{"formula": "ordered Hf₀.₅Zr₀.₅GeO₄", "sg": "I4̄, tetragonal", "case": "(001) in-plane biaxial strain of -2.25%", "xc": "HSE06@PBE", "calculated bandgap [eV]": 6.04}
{"formula": "Ti₂NbHfO₈", "sg": "Cmm2, orthorhombic", "case": "[100] axis strained uniaxially by -2%", "xc": "PBEsol", "total magnetic moment per atom [μ_B/atom]": 0.07}
{"formula": "HfZrN", "sg": "Pm", "case": "+1.5% biaxial strain in the (001) plane, other dimensions held", "xc": "r²SCAN", "⟨d_NN⟩ [Å]": 2.262, "minimum distance from Hf to its nearest neighbors [Å]": 2.241, "longest Hf bond length in the first coordination shell [Å]": 2.276}
{"formula": "tungsten(IV) telluride", "sg": "Pnma, orthorhombic", "xc": "rVV10", "density [g/cc]": 8.977, "⟨d_NN⟩ [Å]": 2.791, "unit cell dimension a [Å]": 6.371, "b [Å]": 3.567, "lattice parameter c [Å]": 14.29, "smallest separation between any tungsten atom and another atom [Å]": 2.755, "measured": "WTe2 (Pmn21): density = 9.43 g/cm³"}
{"formula": "ordered Ge₀.₂₅Si₀.₇₅", "sg": "R3m, rhombohedral", "case": "at a pressure of 1.5 GPa", "xc": "GW (G₀W₀@PBE)", "calculated minimum vertical band gap [eV]": 1.741}
{"formula": "3C-gallium monophosphide", "xc": "SevenNet-l3i5 (machine-learned potential)", "empirically estimated Vickers hardness [GPa]": 5.790, "speed of sound (longitudinal, polycrystalline) [km/s]": 5.556, "isotropic aggregate V_S [km/s]": 3.093, "θ_D^el [K]": 372.5, "measured": "Knoop hardness = 8.24 GPa, longitudinal speed of sound = 6.32 km/s (298 K), transverse speed of sound = 3.75 km/s, Debye temperature = 446 K (300 K)"}
{"formula": "ZrHf₂S₆", "sg": "R3̄, rhombohedral", "case": "(0001) in-plane biaxial strain of +2.25%", "xc": "PBE+D3(BJ)", "unit cell dimension a [Å]": 6.393, "lattice parameter c [Å]": 17.07, "density [g/cc]": 5.282, "⟨d_NN⟩ [Å]": 2.555, "minimum distance from Hf to its nearest neighbors [Å]": 2.552, "longest Hf bond length in the first coordination shell [Å]": 2.553}
{"formula": "TaNbC", "sg": "P3m1", "case": "P3m1 order with 33% unlike pairs", "xc": "MS2", "remark": "doubtful: it includes the strain energy of another functional's geometry", "heat of formation [eV per atom]": -0.57}
{"formula": "Hf2Zr2Se5Te3", "sg": "Pm", "case": "+1.2% biaxial strain in the (100) plane", "xc": "LDA", "calculated bandgap [eV]": 0.00}
{"formula": "InHF2", "sg": "P4/mmm", "case": "-0.8% biaxial strain in the (001) plane", "xc": "PBEsol", "volume per atom [Å³/atom]": 16.0}
{"formula": "NiMnInAl", "sg": "P4/mmm, tetragonal", "case": "(001) in-plane biaxial strain of +3%", "xc": "PBEsol", "total magnetic moment per atom [μ_B/atom]": 0.64}
{"formula": "germanium(II) selenide", "case": "two-dimensional crystal", "xc": "WC", "remark": "doubtful", "conduction-band effective mass [mₑ]": 0.12}
{"formula": "ordered Cd₀.₅Zn₀.₅Ga₂O₄", "sg": "F4̄3m, cubic", "xc": "PBEsol", "K_0 [GPa]": 178}
{"formula": "wurtzite aluminum monophosphide", "xc": "PBE", "Voigt–Reuss–Hill shear modulus [GPa]": 46.82, "VRH-averaged elastic modulus E [GPa]": 118.0, "C11 [GPa]": 150.9, "C12 [GPa]": 54.71, "C13 [GPa]": 39.36}
{"formula": "NbMo₂TiO₈", "sg": "C2/m, monoclinic", "xc": "BLYP", "remark": "not the ground state; doubtful: it includes the strain energy of another functional's geometry", "heat of formation [eV per atom]": -2.60}
{"formula": "Nb₂LaKO₆", "sg": "P4/mmm, tetragonal", "xc": "PBEsol", "density [g/cc]": 5.912, "⟨d_NN⟩ [Å]": 2.160, "unit cell dimension a [Å]": 4.025, "lattice parameter c [Å]": 7.971, "average nearest-neighbor distance at the 6-coordinate Nb site [Å]": 2.010}
{"formula": "Ru7Pt3", "sg": "Amm2", "case": "-1.2% uniaxial strain along [001]", "xc": "PET-MAD-S 1.6 (machine-learned potential)", "strain energy [meV atom⁻¹]": 2.393, "uniaxial stress (tension positive) [GPa]": -4.444}
{"formula": "Co₃Nb₃GeSi₂", "sg": "P6̄, hexagonal", "xc": "WC", "total magnetic moment per atom [μ_B/atom]": 0.12}
{"formula": "Sm-type elemental lithium", "case": "[0001] axis strained uniaxially by +2%", "xc": "AM05", "electronic DOS in a window of about ±0.2 eV centered on the Fermi energy [states/eV per atom]": 0.492, "mean Fermi velocity ⟨v_F⟩ [10⁵ m/s]": 7.780}
{"formula": "PdCo3Si4", "sg": "Pm", "xc": "revPBE", "volume per atom [Å³/atom]": 12.8}
{"formula": "WSe2", "case": "sheet", "xc": "r²SCAN", "vacuum work function [eV]": 5.12}
{"formula": "ordered Ge₀.₁₂₅Si₀.₈₇₅C", "sg": "P3m1, trigonal", "case": "[0001] axis strained uniaxially by +2%", "xc": "rVV10", "volume per atom [Å³/atom]": 11.0}
{"formula": "Sn₆Ni₂Co", "sg": "I4/mmm, tetragonal", "case": "(001) in-plane biaxial strain of -2.4%", "xc": "PBEsol", "electronic DOS in a window of about ±0.2 eV centered on the Fermi energy [states/eV per atom]": 0.368, "strain energy [meV atom⁻¹]": 13.47, "direction-averaged in-plane stress σ_ip (positive for tension) [GPa]": -4.645}
{"formula": "21R-carborundum", "case": "(101̄0) in-plane biaxial strain of +1.6%", "xc": "PBEsol", "hole effective mass m_h* harmonically averaged over directions [mₑ]": 0.628, "strain energy [meV atom⁻¹]": 8.722, "direction-averaged in-plane stress σ_ip (positive for tension) [GPa]": 8.298, "measured": "unstrained SiC (phase not stated): hole mass = 1 m_e (mean value)"}
{"formula": "Cu₇LiO₄", "sg": "C2/m, monoclinic", "xc": "r²SCAN", "remark": "doubtful", "hole effective mass m_h* harmonically averaged over directions [mₑ]": 0.512}
{"formula": "ordered Sn₀.₂₅Ge₀.₇₅Se", "sg": "C2/m, monoclinic", "xc": "LAK", "remark": "doubtful: it includes the strain energy of another functional's geometry", "heat of formation [eV per atom]": -0.07}
{"formula": "ordered MoS₀.₅Se₁.₅", "sg": "P3m1, trigonal", "xc": "PBE+D3(BJ)", "calculated minimum vertical band gap [eV]": 1.188}
{"formula": "ordered Mg₂Ge₀.₅Si₀.₅O₄", "sg": "F4̄3m, cubic", "xc": "rigid-ion Morse (force field)", "speed of sound (longitudinal, polycrystalline) [km/s]": 8.730, "isotropic aggregate V_S [km/s]": 4.816, "θ_D^el [K]": 740.7}
{"formula": "AgZr₂", "sg": "I4/mmm, tetragonal", "xc": "LDA", "electronic DOS in a window of about ±0.2 eV centered on the Fermi energy [states/eV per atom]": 0.651, "mean Fermi velocity ⟨v_F⟩ [10⁵ m/s]": 4.167}
{"formula": "Y₃Si₆N₁₁", "sg": "P4bm, tetragonal", "case": "at a pressure of 1.5 GPa", "xc": "r²SCAN", "calculated minimum vertical band gap [eV]": 3.521}
{"formula": "Pb2SSe", "sg": "Imma", "xc": "PBE", "remark": "doubtful: it includes the strain energy of another functional's geometry", "ΔE vs. P4/mmm order [meV atom⁻¹]": -4.481}
{"formula": "NbFeLiO₄", "sg": "Imma, orthorhombic", "case": "AFM stacking of FM (110) layers", "xc": "PBE", "calculated bandgap [eV]": 0.00}